First-principles data

formula; symmetry; case; functional; remark; volume [Å³ per atom]; observed
sphalerite-type cadmium selenide; -; -; PBEsol; -; 28; CdSe (P63mc): volume 28.05 Å³/atom (diffraction)
tin monoxide; #36; P = 2 GPa; PET-OMat-S+D3(BJ) (machine-learned potential); -; 16; SnO (Cmc21) at ambient pressure: volume 19.88 Å³/atom (diffraction)
lanthanum scandate; #156; -; MACE-MPA-0 (machine-learned potential); -; 14; LaScO3 (Pnma): volume 13.31 Å³/atom (diffraction)
CuAu-ordered In0.5Ga0.5Sb; #115; -; LDA; -; 31; -
Mg2CdZn5Se8; R3m; -3% biaxial strain in the (0001) plane; CHGNet 0.3.0 (machine-learned potential); -; 24; -
half-Heusler NbRuSb; #216; -; r²SCAN; -; 20; -
copper(I) iodide; #160; -; GFN1-xTB (tight binding); -; 30; CuI (F-43m): volume 27.74 Å³/atom (diffraction)
Sb2SSeI2; Pmn21; +1.2% uniaxial strain along [010]; MACE-MPA-0+D3(BJ) (machine-learned potential); -; 31; -
HfPtSe4; P2/m; -3% biaxial strain in the (100) plane; PBE+D3(BJ); -; 22; -
Au3 Cu4 Pd1 Sn4; #38; -; PET-OMat-S (machine-learned potential); -; 18; -
tetratantalum hafnium pentacarbide; #71; -0.5% [001] uniaxial strain; MACE-MPA-0 (machine-learned potential); -; 11; -
silver carbonate; #12; P = 2.5 GPa; r²SCAN; -; 12; Ag2CO3 (P21/m) at ambient pressure: volume 12.57 Å³/atom (diffraction)
Ir3 La1; #166; +1% [1-100] uniaxial strain; r²SCAN; -; 19; -
CuAlCl4; Cmmm; at 6 GPa; SCAN; -; 18; CuAlCl4 (Pna21) at ambient pressure: volume 25.06 Å³/atom (293 K, diffraction)
As2 Ni1 Sn1; #160; +1% [11-20] uniaxial strain; PET-OMAD-S (machine-learned potential); -; 22; -
Ge2GaSbTe5; Cm; -; r²SCAN; -; 31; -
ordered W0.5Mo0.5Se2; #164; -1.5% equibiaxial strain in (0001); GFN1-xTB (tight binding); doubtful: it relaxed to a cell whose proportions differ from the given one's by over 8%; 19; -
ordered In0.5Ga0.5S0.5Se0.5; #6; +0.75% [100] uniaxial strain; PBE+D3(BJ); -; 25; -
ordered Si0.5Sn0.5; #186; P = 2 GPa; LDA; -; 25; -
gadolinium cuprate; #139; -; PBE; -; 13; volume 12.85 Å³/atom (diffraction)
ordered TiSi0.75Ge0.25; #10; -; revPBE; -; 15; -
lonsdaleite germanium; -; -; GFN1-xTB (tight binding); -; 24; Ge (Fd-3m): volume 22.63 Å³/atom (298 K, diffraction)
Sr4Ni6MoO16; Fmm2; -; PBE+U; -; 17; -
Ba2TiNbO6; P4/mmm; -; LDA; -; 13; -
Bi1 Ge1 Mg1 P1; #160; P = 2 GPa; revPBE; -; 26; -
tellurium; #221; -1% equibiaxial strain in (001); PET-MAD-S 1.6 (machine-learned potential); -; 32; unstrained Te (P3221): volume 33.77 Å³/atom (diffraction)
ordered CdSe0.5Te0.5; #156; -; PBE; -; 33; -
ZrMo3Si4; Pmm2; -; PBEsol; -; 15; -
Mo2 Ta2 W1; #69; -1.5% equibiaxial strain in (001); PBEsol; -; 16; -
TiC; P63mc; -; GFN1-xTB (tight binding); -; 11; TiC (Fm-3m): volume 10.13 Å³/atom (diffraction)
body-centered cubic vanadium; -; +0.5% equibiaxial strain in (110); PBEsol; -; 13; unstrained V (Im-3m): volume 13.72 Å³/atom (diffraction)
cadmium diarsenide; #98; +1% equibiaxial strain in (001); PBEsol; -; 25; -